Calculated properties

According to r2SCAN, CaAuIn4 in Pmma has a density of states at the Fermi energy including spin-orbit interaction of 0.39 per eV per atom.

At the r2SCAN level, CaMg2ZnF8 in Cmmm shows an electric field gradient Vzz at Ca of 2.26 ×10²¹ V/m², an electric field gradient asymmetry η at the calcium nucleus of 0.27, a Ca quadrupolar coupling magnitude of 2.23 MHz, a Ca NQR frequency ν_NQR (highest line) of 0.475 MHz, an electric field gradient Vzz at Mg of 1.17 ×10²¹ V/m² and an electric field gradient asymmetry η at the magnesium nucleus of 0.36.

At the r2SCAN level, UIr in Cmcm shows a magnetization M of 0.0 μB per atom. In experiments on UIr (P21), the net moment is 0.25 μB/atom.

According to r2SCAN, ZrAg5 in P4/mmm has an elastic tensor component C11 of 128 GPa, an elastic tensor component C12 of 80.6 GPa, an elastic tensor component C13 of 92.5 GPa, an elastic tensor component C33 of 132 GPa, an elastic tensor component C44 of 54.2 GPa and an elastic tensor component C66 of 15.8 GPa.